First-principles data

| Crystal | Space group | System | Theory | Remark | Result | measured |
|---|---|---|---|---|---|---|
| BeCuGaSe3 | Cm | Cm order with 57% unlike pairs | optB86b-vdW | doubtful: it includes the strain energy of another functional's geometry | formation energy -0.52 eV per atom | - |
| triclinic C₁₂H₁₄N₄O₆Zn | P1̄ | - | rev-vdW-DF2 | doubtful: it includes the strain energy of another functional's geometry | formation energy -0.43 eV per atom | - |
| trigonal Mg₆SeS₂Te₃ | P31m | -0.5% biaxial strain in the (0001) plane | HSE06 | - | volume 28.2 Å³ per atom | - |
| hexagonal RbYbS₂ | P6₃/mmc | - | MACE-MPA-0 (machine-learned potential) | doubtful: it relaxed to a cell whose proportions differ from the given one's by over 8% | elastic constant C11 23.98 GPa; elastic constant C12 23.69 GPa; elastic constant C13 18.38 GPa; elastic constant C33 35.32 GPa; elastic constant C44 10.02 GPa | - |
| tetragonal NOClF₄ | I4cm | at 2 GPa | HSE06+D3 | - | theoretical smallest direct gap 3.820 eV | - |
| thortveitite (scandium disilicate) | - | - | HSE06 | - | theoretical band gap 6.37 eV | - |
| orthorhombic LuPdAl | Pnma | +3% uniaxial strain along [001], other dimensions held | HSE06 | - | theoretical band gap 0.00 eV | - |
| Pt2Si3 | P63/mmc | +3% biaxial strain in the (10-10) plane | HSE06 | - | density of states within about 0.2 eV of the Fermi level 0.230 states/eV per atom | - |
| Mg6SnO8 | Fm-3m | +1.5% biaxial strain in the (001) plane, other dimensions held | HSE06 | doubtful | hole mass (harmonic mean over directions) 1.561 m_e | - |
| rhombohedral Ir₃Co₄ | R3m | - | HSE06 | doubtful: it includes the strain energy of another functional's geometry | formation energy -0.04 eV per atom | - |
| Mn2Cu3Ge | P63/mmc | - | MS2 | not the ground state | volume 13.1 Å³ per atom | - |
| hexagonal SnAs₂O₇ | P6₃/m | - | HSE06 | - | theoretical smallest direct gap 4.615 eV | - |
| hexagonal Y₃MnAl₃SiGe | P6̄ | spins ferromagnetic | r²SCAN | doubtful: it includes the strain energy of another functional's geometry | formation energy -0.69 eV per atom | - |
| tetragonal Ta₄Nb₃W | P4/mmm | -1.6% uniaxial strain along [100] | r²SCAN | - | volume 17.7 Å³ per atom | - |
| trigonal Ga₂TeSe | P3̄m1 | P-3m1 order with 17% unlike pairs | LDA | - | volume 26.2 Å³ per atom | - |
| rhombohedral Ge₂Si₅C₅Sn₂ | R3m | - | r²SCAN | - | volume 14.7 Å³ per atom | - |
| rock-salt GaTe | Fm-3m | +1% uniaxial strain along [110] | r²SCAN | - | volume 25.2 Å³ per atom | unstrained GaTe (C2/m): volume 29.94 Å³/atom (diffraction) |
| orthorhombic InGe₂Te₃ | Immm | +3% biaxial strain in the (001) plane | HISS+SOC | - | density of states within about 0.2 eV of the Fermi level 0.341 states/eV per atom | - |
| D019 V₃Sn | P6₃/mmc | -1.5% biaxial strain in the (0001) plane | r²SCAN | - | theoretical band gap 0.00 eV | unstrained V3Sn (A15, Pm-3n): band gap 0 eV (a metal, no gap) |
| rhombohedral Nb₂NiAl₃ | R3̄m | - | MACE-MPA-0 (machine-learned potential) | without LO-TO splitting | highest zone-center phonon frequency 472 cm⁻¹ | - |
| Si20H46N2O2Zn2 | P-1 | - | HSE06+D3 | - | density 1.301 g/cm³; mean distance to the nearest neighbour 1.515 Å; lattice constant a 10.04 Å; lattice constant b 10.96 Å; lattice constant c 11.20 Å; mean distance from the Si site to its first shell of neighbours 1.587 Å | - |
| tetragonal Mo₃Co₄Ni₅ | P4/mmm | -0.75% uniaxial strain along [110] | r²SCAN | - | mean transverse strain 0.242 % | - |
| rhombohedral Mg₃CdZn₃O₇ | R3m | - | MACE-MPA-0 (machine-learned potential) | - | bulk modulus 112 GPa | - |
| Au2CdSiSe4 | Pmn21 | - | r²SCAN | - | median energy of the optical transitions 4.693 eV | - |